First-principles data

Ba1 Mg2 Pb3 S6 (space group C2/m) | r2SCAN | formation energy: -1.23 eV per atom
Au1 Ca1 F5 (space group P-1) | SevenNet-l3i5 (machine-learned potential) | volume: 18.3 Å³ per atom
2H-tin disulfide | r2SCAN+D3(BJ) | formation energy: -0.60 eV per atom; vs lab value: formation enthalpy = -36.7 kcal/mol (berndtite)
Al1 Ga2 N1 O7 (space group Cm) | r2SCAN | mean distance from the N site to its 4 nearest neighbours: 1.556 Å
beta-silicon nitride, -2.25% [11-20] uniaxial strain, lateral dimensions fixed | PBEsol | static dielectric constant: 8.2; vs lab value: unstrained Si3N4 (P63/m): static permittivity = 7.9 (ceramic, hot-pressed, at 10 GHz)
Cd3 Nb1 (space group Pm-3m) | mBEEF | volume: 19.4 Å³ per atom; vs lab value: volume = 18.72 Å³/atom (diffraction)
Au2 Ba1 Cd1 Zn1 (space group F222) | PBEsol | volume: 23.5 Å³ per atom
AlB4N5 (space group I-4m2), -2.25% biaxial strain in the (001) plane, other dimensions held | PBEsol | lowest optical phonon at the zone centre (negative if imaginary): 235.2 cm⁻¹ | mean electronic relative permittivity: 4.761 | long-wavelength refractive index (mean over directions): 2.182 | birefringence (extraordinary less ordinary index): 0.029
NaCaLaF6 (space group P3) | HSE06 | theoretical smallest direct gap: 9.669 eV
ordered Si1.5Ge0.5C (space group I-4m2) | LDA | density of states within about 0.2 eV of the Fermi level: 0.199 states/eV per atom
Ir1 La1 Pt1 (space group Imma) | HSE06 | formation energy: -0.98 eV per atom
Au1 Cr1 S2 (space group R-3m) | mBEEF | magnetic moment: 0.00 μB per atom
Cd1 Na2 S1 Se3 Sn1 (space group P1) | LDA | hole mass (harmonic mean over directions): 0.488 m_e
Al3 Ga2 In2 Sb7 (space group R3m) | PBEsol | lowest optical phonon at the zone centre (negative if imaginary): 23.79 cm⁻¹ | mean lattice thermal conductivity at 300 K: 10.44 W/(m K) | lattice thermal conductivity across the c axis at 300 K: 12.14 W/(m K) | lattice thermal conductivity along the c axis at 300 K: 7.031 W/(m K) | mean lattice thermal conductivity at 300 K with a single isotope of each element: 10.56 W/(m K)
Mn4InAl (space group Cmmm) | vdW-DF3-opt2 | density of states within about 0.2 eV of the Fermi level: 0.999 states/eV per atom
C2 Hg1 N2 S2 (space group C2/m), 2 GPa | optPBE-vdW | lowest optical phonon at the zone centre (negative if imaginary): 32.29 cm⁻¹